PBEsol predicts that Sr2PtNiO6 (space group R-3, No. 148) (-1.5% biaxial strain in (11-20), no Poisson relaxation) (remark: doubtful: the gap is so narrow that the bands may be crossed or inverted) has a computed band gap Eg of 0.02 eV. DD-r²SCANH predicts that SrTiV2O8 (space group P-3m1, No. 164) has a computed band gap Eg of 4.52 eV. mBEEF gives HfTaAl (space group P63/mmc) a computed band gap Eg of 0.00 eV. vdW-DF2 predicts that InSbTe3 (space group Cmc21) (remark: doubtful: the gap is so narrow that the bands may be crossed or inverted) has a computed band gap Eg of 0.07 eV. GAM predicts that Cr3Au5 (space group Cmmm, No. 65) (remark: not the ground state) has a computed band gap Eg of 0.00 eV. MS0 gives MgZrPd (space group P-62m) a computed band gap Eg of 0.00 eV. PBEsol gives Hf3PdNi2 (space group P4/mmm, No. 123) a computed band gap Eg of 0.00 eV. DD-r²SCANH gives C12H8AgN5O3 (space group C2, No. 5) a computed band gap Eg of 4.97 eV. r²SCAN+D3(BJ) predicts that Li2GeO3 (space group Cc, No. 9) has a computed band gap Eg of 4.16 eV. In experiments on Li2GeO3 (Cmc21), the optical gap is 6.0 eV. r2SCAN gives CrRhNi6 (space group P4/mmm, No. 123) a computed band gap Eg of 0.00 eV. PBEsol gives BaYFe2O5 (space group P4/mmm, No. 123) (remark: not the ground state) a computed band gap Eg of 0.00 eV. HISS gives Nb4Mn4Ni4Tl3Ga (space group P-43m) (remark: not the ground state) a computed band gap Eg of 0.00 eV. r²SCAN0 predicts that Cd3Al2P4 (space group C2/c, No. 15) has a computed band gap Eg of 2.64 eV. PBEsol gives V3Hf3GeSi2 (space group P-62m, No. 189) a computed band gap Eg of 0.00 eV. PBEsol predicts that MnFe5PtPd (space group Amm2) has a computed band gap Eg of 0.00 eV. PBEsol gives Cd3ZnSTeSe2 (space group Amm2, No. 38) a computed band gap Eg of 0.00 eV. HSE06 predicts that Sr2Ca4SeTe5 (space group C2/m, No. 12) has a computed band gap Eg of 2.38 eV. HSE06+D3(BJ) predicts that LiCoCl3 (space group Cmc2_1, No. 36) (FM ordering) has a computed band gap Eg of 4.13 eV. PBEsol+D3 predicts that S (space group P-1, No. 2) (external pressure of 0.5 GPa) has a computed band gap Eg of 2.09 eV. When S (native sulfur, Fddd) at ambient pressure is measured, the band gap is 2.6 eV (approximate). MN12-SX predicts that Bi2O2Te (space group I4/mmm, No. 139) (+0.5% [110] uniaxial strain) has a computed band gap Eg of 0.52 eV. PBEsol predicts that CoRh4 (space group I4/m) (on the lattice of IrRh4) has a computed band gap Eg of 0.00 eV. PBEsol predicts that monoclinic Y2O3 (space group C2/m, No. 12) has a computed band gap Eg of 3.99 eV. In experiments on Y2O3 (cubic, Ia-3), the band gap is 5.6 eV. vdW-DF3-opt2 gives Cd3SbCl3 (space group Pm, No. 6) a computed band gap Eg of 0.49 eV. HSE06 predicts that Na3GaI4 (space group I4/mmm, No. 139) (-1.5% [110] uniaxial strain) has a computed band gap Eg of 2.67 eV.